Computed values

Calculations on CaTaNb2O6 (space group Amm2) with SevenNet-l3i5 (machine-learned potential) yield a volume per atom of 13 Å3/atom.

With GGA-PBEsol, we obtain for gamma-Zn3P2O8 (space group P21/c) (+2% uniaxial strain along [010]) a volume per atom of 12 Å3/atom. Measurements on unstrained Zn3P2O8 (C2/c) find a volume of 12.80 Å³/atom (diffraction).

Calculations on bismuth(III) telluride (Bi2Te3) (space group R-3m) (under biaxial strain of +2% in the (0001) plane) with PET-OMAD-S+D3(BJ) (machine-learned potential) yield a volume per atom of 32 Å3/atom. Experiment gives unstrained Bi2Te3 (R-3m) a volume of 33.87 Å³/atom (diffraction).

Calculations on aluminium arsenate (AlAsO4) (space group I-4) (ε_[001] = -1%, uniaxial) with PET-OMat-S+D3(BJ) (machine-learned potential) yield a volume per atom of 16 Å3/atom. As measured, unstrained AlAsO4 (P3121) has a volume of 13.61 Å³/atom (173 K, diffraction).

Calculations on gallium-I with revPBE yield a volume per atom of 21 Å3/atom. Measurements on Ga (Cmce) find a volume of 19.59 Å³/atom (diffraction).

Calculations on LiSbSe2 (space group I41/amd) (under biaxial strain of +0.75% in the (100) plane) with PET-OMat-S+D3(BJ) (machine-learned potential) yield a volume per atom of 22 Å3/atom.

Calculations on InGaScAlO6 (space group R3) (+0.5% uniaxial strain along [0001]) with GGA-PBEsol yield a volume per atom of 11 Å3/atom.

With DFT-LDA, we obtain for Pb2SnTiS6 (space group Fm-3m) a volume per atom of 22 Å3/atom.

Calculations on VPt2Si3 (space group Pmc21) with PET-OMat-S (machine-learned potential) yield a volume per atom of 15 Å3/atom.

With GGA-PBEsol, we obtain for CdMgS2 (space group P3m1) a volume per atom of 24 Å3/atom.

Calculations on AgCuCl2 (space group R3m) with PET-OMAD-S (machine-learned potential) yield a volume per atom of 21 Å3/atom.

Calculations on Ge3Si (space group R3m) with GFN1-xTB (tight binding) yield a volume per atom of 24 Å3/atom.

Calculations on hexagonal diamond Si (space group P63/mmc) with optB86b-vdW yield a volume per atom of 20 Å3/atom. Experiment gives Si (Fd-3m) a volume of 20.02 Å³/atom (diffraction).

With GGA-PBE, we obtain for CuSbS2O8 (space group Pm) a volume per atom of 14 Å3/atom.

Calculations on ZrPtS4 (space group C2/m) (ε_[001] = +0.8%, uniaxial) with PET-OMAD-S+D3(BJ) (machine-learned potential) yield a volume per atom of 19 Å3/atom.

With PET-MAD-S 1.6+D3(BJ) (machine-learned potential), we obtain for InGaAs2 (space group Cm) (Cm order with 44% unlike pairs) a volume per atom of 25 Å3/atom.

With GGA-PBE, we obtain for Cr2AlC MAX phase (space group P63/mmc) a volume per atom of 11 Å3/atom.

Calculations on Pt2PdNiGe4 (space group Pm) (-3% uniaxial strain along [001]) with PET-OMat-S (machine-learned potential) yield a volume per atom of 16 Å3/atom.

With MACE-MPA-0 (machine-learned potential), we obtain for vacancy-ordered double perovskite rubidium hexachloroplatinate(IV) (space group Fm-3m) a volume per atom of 31 Å3/atom. Measurements on Rb2PtCl6 (Fm-3m) find a volume of 26.81 Å³/atom (diffraction).

Calculations on rock-salt lead(II) telluride (space group Fm-3m) with r2SCAN meta-GGA yield a volume per atom of 35 Å3/atom. In experiments on PbTe (Fm-3m), the volume is 29.18 Å³/atom (diffraction).

With PBE+D3, we obtain for rock-salt calcium sulphide a volume per atom of 23 Å3/atom. Experimentally, it has a volume of 23.03 Å³/atom (diffraction).

With r2SCAN meta-GGA, we obtain for HfVNb2N4 (space group P2/m) (under biaxial strain of -0.8% in the (100) plane) a volume per atom of 11 Å3/atom.

With PET-OMat-S (machine-learned potential), we obtain for Rb3SbSe4 (space group I-42m) a volume per atom of 49 Å3/atom.

Calculations on MoCrC2 (space group P63/mmc) (under biaxial strain of -2% in the (0001) plane) with PET-OMat-S (machine-learned potential) yield a volume per atom of 9 Å3/atom.